Calculated properties

Calculations on CsCuCl2 (space group R-3m) with r²SCAN+rVV10 yield a net magnetic moment μ of 0.00 μ_B/atom.
Calculations on TiTaN2 (space group R-3m) with r²SCAN yield a net magnetic moment μ of 0.00 μ_B/atom.
With r²SCAN+rVV10, we obtain for CsLuCdTe3 (space group Cmcm) a net magnetic moment μ of 0.00 μ_B/atom.
Calculations on SnBrF (space group P4/nmm) with r²SCAN+rVV10 yield a net magnetic moment μ of 0.00 μ_B/atom.
With r²SCAN+rVV10, we obtain for PdGeS (space group P213) a net magnetic moment μ of 0.00 μ_B/atom.
Calculations on FeO (space group Pnma) with r²SCAN+rVV10 yield a net magnetic moment μ of 0.00 μ_B/atom.
When BiMnO3 (monoclinic distorted perovskite, C2/c) is measured, the saturation moment per atom is 0.72 μB (ceramic, 5 K, magnetometry). Calculations on BiMnO3 (space group Pc) with r²SCAN+U+rVV10 yield a net magnetic moment μ of 0.80 μ_B/atom.
With r²SCAN+rVV10, we obtain for K3YCl6 (space group Fm-3m) a net magnetic moment μ of 0.00 μ_B/atom.
Calculations on PtSiS (space group Pbca) with r²SCAN yield a net magnetic moment μ of 0.00 μ_B/atom.
Calculations on HoAgSe2 (space group I4_1md) with r²SCAN (remark: 4f moments left out) yield a net magnetic moment μ of 0.00 μ_B/atom.
With PBE0, we obtain for KPbF3 (space group Cmc21) a net magnetic moment μ of 0.00 μ_B/atom.
With r²SCAN+D4, we obtain for HgNO3 (space group C2/m) a net magnetic moment μ of 0.00 μ_B/atom.
Calculations on VS (space group Pmmn) with r²SCAN+rVV10 yield a net magnetic moment μ of 0.00 μ_B/atom.
With r²SCAN, we obtain for LiLuPb (space group P-62m) a net magnetic moment μ of 0.00 μ_B/atom.
Calculations on perovskite SrCrO3 with r²SCAN yield a net magnetic moment μ of 0.00 μ_B/atom.
With r²SCAN, we obtain for Sr2MnZrO6 (space group Fm-3m) a net magnetic moment μ of 0.00 μ_B/atom.
With HSE, we obtain for KTaB2O6 (space group Cc) a net magnetic moment μ of 0.00 μ_B/atom.
Calculations on PdSiS (space group Pca21) with r²SCAN yield a net magnetic moment μ of 0.00 μ_B/atom.
Calculations on LiBC (space group P-6m2) with r²SCAN yield a net magnetic moment μ of 0.00 μ_B/atom.
With r²SCAN, we obtain for ScMo2Sn6 (space group C222) a net magnetic moment μ of 0.00 μ_B/atom.
Calculations on NiCr2S4 (space group Fd-3m) with r²SCAN yield a net magnetic moment μ of 0.57 μ_B/atom.
With r²SCAN, we obtain for double perovskite Cs2BiInBr6 a net magnetic moment μ of 0.00 μ_B/atom.
With r²SCAN, we obtain for Sr4Hg3O7 (space group R-3m) a net magnetic moment μ of 0.00 μ_B/atom.
Calculations on GeAsS (space group P3m1) with r²SCAN+D4 yield a net magnetic moment μ of 0.00 μ_B/atom.
With r²SCAN+D4, we obtain for SbSF (space group Pmc2_1) a net magnetic moment μ of 0.00 μ_B/atom.
Calculations on YCoGe (space group Pnma) with r²SCAN yield a net magnetic moment μ of 0.00 μ_B/atom.
Calculations on NiPtTe3 (space group R-3m) with r²SCAN+rVV10 yield a net magnetic moment μ of 0.00 μ_B/atom.
With r²SCAN, we obtain for Cs2TcF6 (space group P-3m1) a net magnetic moment μ of 0.00 μ_B/atom.
Calculations on Ba3Sn2O6(OH)2 (space group P1) with r²SCAN+rVV10 yield a net magnetic moment μ of 0.00 μ_B/atom.
With r²SCAN, we obtain for ScAsSe (space group P4/nmm) a net magnetic moment μ of 0.00 μ_B/atom.
Calculations on La2ZnO2Cl4 (space group P-4m2) with r²SCAN+rVV10 yield a net magnetic moment μ of 0.00 μ_B/atom.
With r²SCAN, we obtain for Li2BaO2 (space group P-3m1) a net magnetic moment μ of 0.00 μ_B/atom.